When VAl2S4 (No. 12) is calculated with HSE06 hybrid DFT, the theoretical lowest direct bandgap is 3.05 eV. When K6SBr2Cl2 (No. 12) is calculated with HSE06 hybrid DFT, the theoretical lowest direct bandgap is 2.84 eV and the theoretical E_g^SOC is 2.84 eV. We ran HSE06 hybrid DFT on Ag5Cu3HP4O16 (C2/c) and found that its theoretical lowest direct bandgap is 3.04 eV. We ran HSE06 hybrid DFT on Be2ZnS3 (No. 43) and found that its theoretical lowest direct bandgap is 4.10 eV and its theoretical E_g^SOC is 4.08 eV. We ran r2SCAN+U on Cu2Ba2Te4O11Br2 (No. 2) and found that its theoretical lowest direct bandgap is 1.66 eV and its theoretical E_g^SOC is 1.64 eV. When Ca3La4O9 (R3) is calculated with HSE06 hybrid DFT, the theoretical lowest direct bandgap is 4.92 eV and the theoretical E_g^SOC is 4.89 eV. We ran GW (G0W0@r2SCAN) on Bi2SeS2 (No. 166) and found that its theoretical lowest direct bandgap is 1.35 eV, its renormalisation factor Z at the valence-band maximum is 0.74, its QP renormalization factor Z_CBM is 0.79, its theoretical E_g^SOC is 0.66 eV and its theoretical smallest same-k valence-to-conduction gap with SOC is 0.66 eV. When AlK2RbSb2 (No. 72) is calculated with HSE06 hybrid DFT, the theoretical lowest direct bandgap is 1.33 eV, the theoretical E_g^SOC is 1.31 eV and the theoretical smallest same-k valence-to-conduction gap with SOC is 1.33 eV. When AuCsPSe2S (No. 12) is calculated with HSE06 hybrid DFT, the theoretical lowest direct bandgap is 2.10 eV, the theoretical E_g^SOC is 2.04 eV and the theoretical smallest same-k valence-to-conduction gap with SOC is 2.07 eV. We ran HSE06 hybrid DFT on Al2SnB2O6F2 (No. 141) and found that its theoretical lowest direct bandgap is 5.35 eV, its theoretical E_g^SOC is 5.31 eV and its theoretical smallest same-k valence-to-conduction gap with SOC is 5.33 eV. We ran HSE06 hybrid DFT on Mg2TeS (No. 160) and found that its theoretical lowest direct bandgap is 2.36 eV, its theoretical E_g^SOC is 2.06 eV and its theoretical smallest same-k valence-to-conduction gap with SOC is 2.06 eV. When KAlC2O6 (No. 148) is calculated with HSE06 hybrid DFT, the theoretical lowest direct bandgap is 7.15 eV and the theoretical E_g^SOC is 6.78 eV. When C13H13BrCuN2O2 (No. 2) is calculated with HSE06 hybrid DFT, the theoretical lowest direct bandgap is 2.38 eV. When YBaSi4N7 (No. 186) is calculated with HSE06 hybrid DFT, the theoretical lowest direct bandgap is 4.37 eV and the theoretical E_g^SOC is 4.20 eV. When it is measured, the optical gap is 4.9 eV (for creating an exciton, at an unstated temperature, by diffuse reflectance). When Ga3FeCa4O10 (No. 14) is calculated with HSE06 hybrid DFT, the theoretical lowest direct bandgap is 3.72 eV. When AgV2O10P2 (No. 14) is calculated with r2SCAN+U, the theoretical lowest direct bandgap is 0.70 eV. When Cs2ThUS6 (Fm-3m) is calculated with HSE06 hybrid DFT, the theoretical lowest direct bandgap is 1.79 eV, the theoretical E_g^SOC is 1.31 eV and the theoretical smallest same-k valence-to-conduction gap with SOC is 1.47 eV. When CdTl2K2F6 (No. 12) is calculated with HSE06 hybrid DFT, the theoretical lowest direct bandgap is 4.71 eV, the theoretical E_g^SOC is 4.52 eV and the theoretical smallest same-k valence-to-conduction gap with SOC is 4.59 eV. We ran HSE06 hybrid DFT on CsBiMgI6 (P312) and found that its theoretical lowest direct bandgap is 3.68 eV, its theoretical E_g^SOC is 2.45 eV and its theoretical smallest same-k valence-to-conduction gap with SOC is 2.46 eV. We ran HSE06 hybrid DFT on NH4La(C2O4)2 (No. 14) and found that its theoretical lowest direct bandgap is 4.90 eV and its theoretical E_g^SOC is 4.87 eV. When CrFr3H6 (No. 225) is calculated with HSE06 hybrid DFT, the theoretical lowest direct bandgap is 4.11 eV and the theoretical E_g^SOC is 4.11 eV. When ScK2IO6 (No. 166) is calculated with HSE06 hybrid DFT, the theoretical lowest direct bandgap is 3.90 eV, the theoretical E_g^SOC is 3.91 eV and the theoretical smallest same-k valence-to-conduction gap with SOC is 3.91 eV. When TiBa4Sb4 (No. 137) is calculated with r2SCAN+rVV10, the theoretical lowest direct bandgap is 0.86 eV and the theoretical E_g^SOC is 0.68 eV. We ran HSE06 hybrid DFT on AlAuGdLi (No. 216) and found that its theoretical lowest direct bandgap is 0.74 eV and its theoretical E_g^SOC is 0.47 eV.